Calculated properties

- Sr2Co2O5 (Cm): r²SCAN+U atomic volume 14 Å³/atom [expt.: Sr2Co2O5 (Ima2): volume 13.36 Å³/atom (diffraction)]